{"compound": "Mg2CdHg3Te6", "space_group": "C2, monoclinic", "method": "PBE+D3", "volume [Å³ per atom]": 33.9}
{"compound": "ordered Sn0.5Si0.5O2", "space_group": "Pmn21, orthorhombic", "method": "PBE+U", "volume [Å³ per atom]": 10.2}
{"compound": "NiZnSn2", "space_group": "P-3m1, trigonal", "method": "PBE", "volume [Å³ per atom]": 19.8}
{"compound": "W6C5", "space_group": "C2/m, monoclinic", "method": "PET-MAD-S 1.6 (machine-learned potential)", "volume [Å³ per atom]": 10.8}
{"compound": "boron antimonide", "space_group": "F-43m, cubic", "method": "PET-MAD-S 1.6+D3(BJ) (machine-learned potential)", "volume [Å³ per atom]": 17.8}
{"compound": "TiVO4", "space_group": "I-4m2, tetragonal", "method": "CHGNet 0.3.0 (machine-learned potential)", "volume [Å³ per atom]": 11.6}
{"compound": "PtPdGe2", "space_group": "Pmn21, orthorhombic", "method": "MACE-MPA-0 (machine-learned potential)", "volume [Å³ per atom]": 16.6}
{"compound": "BaNiS2", "space_group": "P4/nmm", "observed": "volume 21.82 Å³/atom (diffraction)", "method": "PET-OMat-S (machine-learned potential)", "volume [Å³ per atom]": 22.0}
{"compound": "CuNbO3", "space_group": "R-3c, rhombohedral", "observed": "CuNbO3 (C2/m): volume 13.54 Å³/atom (diffraction)", "method": "PBE", "volume [Å³ per atom]": 11.3}
{"compound": "GeSiO4", "space_group": "P21", "method": "PBEsol", "volume [Å³ per atom]": 14.8}
{"compound": "Na3Li3CdBr8", "space_group": "C2/m, monoclinic", "method": "PBEsol", "volume [Å³ per atom]": 24.7}
{"compound": "ZrOs2", "space_group": "P63/mmc, hexagonal", "observed": "volume 16.57 Å³/atom (diffraction)", "method": "PBEsol", "volume [Å³ per atom]": 16.5}